* Au1 Ce1 Ge1 [P63mc, hexagonal]: TM magnetic moment 0.34 μB/atom
* Ni3 Sb1 [Pm-3m, cubic]: r2SCAN meta-GGA density 9.819 g/cm³, mean distance to the nearest neighbour 2.611 Å, lattice constant a 3.693 Å, mean distance from Sb to its 12 nearest neighbours 2.611 Å
* ordered Sc2Zr0.5Ti0.5O [P-3m1, trigonal], m/n superlattice, m = 2, n = 2: DFT (PBEsol) volume 16.1 Å³/atom
* Pt2Pd2Ni2AlGa [Pmmm], 1 + 1 superlattice: PET-OMat-S (machine-learned potential) formation energy -0.52 eV/atom
* Cd6 Zr1 [Fm-3m, cubic]: r2SCAN meta-GGA volume 23.9 Å³/atom
* ScGa2 [P6/mmm]: DFT-LDA (remark: doubtful: it includes the strain energy of another functional's geometry) formation energy -0.61 eV/atom
* ordered In0.5Al0.5P0.5Sb0.5 [P-4m2, tetragonal]: HSE06 hybrid DFT calculated band gap 0.94 eV
* ZrNb2Cd [P42/mmc]: r2SCAN meta-GGA calculated band gap 0.00 eV
* LaNb2Si2C [P4/mmm]: WC density of states within about 0.4 eV of the Fermi level 0.562 states/eV per atom
* Ga1 Ti2 Zn3 [R-3m, rhombohedral]: HSE06 hybrid DFT density of states within about 0.4 eV of the Fermi level 0.319 states/eV per atom, spin polarisation near the Fermi level -26.71 %, largest spin moment on one atom 1.156 μB
* Nb3 Ru2 V3 [Amm2, orthorhombic], m/n superlattice, m = 1, n = 1: OFR2 density of states within about 0.4 eV of the Fermi level 0.732 states/eV per atom
* ordered KZr0.5Ti0.5O3 [Cm, monoclinic], m/n superlattice, m = 1, n = 1: HSE06 hybrid DFT volume 13.4 Å³/atom
* Rb2SrCaP2 [P-4m2]: r2SCAN meta-GGA bulk modulus 23 GPa
* Al1 Cu1 Pd2 [P4/mmm, tetragonal], m/n superlattice, m = 1, n = 1: HSE06 hybrid DFT density of states within about 0.4 eV of the Fermi level 0.179 states/eV per atom
* Ta4 V1 W1 [Pmmm, orthorhombic], m/n superlattice, m = 1, n = 1: DFT (PBEsol) formation energy -0.01 eV/atom
* ZrV2Mn [P4/mmm]: r2SCAN meta-GGA density of states within about 0.4 eV of the Fermi level 0.996 states/eV per atom
* Pt2Mo-type VNi2: DFT (PBEsol) density of states within about 0.4 eV of the Fermi level 0.856 states/eV per atom, shear modulus (Hill average) 98.98 GPa, Young's modulus (Hill average) 260.7 GPa, Poisson's ratio (Hill average) 0.317, longitudinal speed of sound in a polycrystal 6.602 km/s, transverse speed of sound in a polycrystal 3.417 km/s
* Al1 Hf1 N1 Ti1 Zr1 [Pmma, orthorhombic], m/n superlattice, m = 2, n = 2: r2SCAN meta-GGA density of states within about 0.4 eV of the Fermi level 0.514 states/eV per atom
* Al4 Mg4 Si1 Zn1 [Pmmm, orthorhombic], m/n superlattice, m = 1, n = 1: MS0 calculated band gap 0.00 eV
* Cr1 Cu1 Te2 [R-3m, rhombohedral]: PBEsol+DMFT largest lasting moment of a d shell in the paramagnet 3.417 μB, largest instantaneous moment of a d shell 3.611 μB
* Cu3Au-type PtNi3: DFT-LDA magnetic moment 0.52 μB/atom [expt.: saturation moment per atom 0.415 μB (Cu3Au type, 0 K, ordered state)]
* Al1 Fe2 Hf1 [Fm-3m, cubic]: DFT (PBEsol) density of states within about 0.4 eV of the Fermi level 1.027 states/eV per atom, spin polarisation near the Fermi level -46.31 %, largest spin moment on one atom 0.492 μB
* Ba2Mg2BiSbH2 [P4mm], 1 + 1 superlattice: DFT (PBEsol) formation energy -0.71 eV/atom
* Fe2 In1 [P-3m1, trigonal]: HSE06 hybrid DFT magnetic moment 1.79 μB/atom
* V2CoIrNi2Si6 [Pm], 1 + 1 superlattice: DFT (PBEsol) formation energy -0.50 eV/atom
* ordered Sr0.5Ca0.5AuZn [P21/c, monoclinic], m/n superlattice, m = 2, n = 2: r2SCAN+SOC calculated band gap 0.00 eV
* Mo2 Ni3 Pt3 [R-3m, rhombohedral], m/n superlattice, m = 1, n = 1: DFT (PBEsol) (remark: doubtful) largest spin moment on one atom 0.701 μB
* Pd3 Sn1 [Pmmn, orthorhombic]: MACE-MPA-0 (machine-learned potential) volume 16.5 Å³/atom [expt.: Pd3 Sn1 (Pm-3m): volume 15.61 Å³/atom (diffraction)]
* Cu2 Ni3 Pt3 Rh2 Ta2 [R3m, rhombohedral], m/n superlattice, m = 1, n = 1: DFT (PBEsol) volume 13.7 Å³/atom
* B1 Hf2 [R-3m, rhombohedral]: r2SCAN meta-GGA density of states within about 0.4 eV of the Fermi level 0.533 states/eV per atom
* Ti2CoAl2 [I4mm]: optB88-vdW (remark: doubtful: it includes the strain energy of another functional's geometry) formation energy -0.47 eV/atom
* ordered Ba2Zn0.5Cd0.5 [P4/nmm, tetragonal], m/n superlattice, m = 2, n = 2: PET-OMAD-S (machine-learned potential) bulk modulus 14 GPa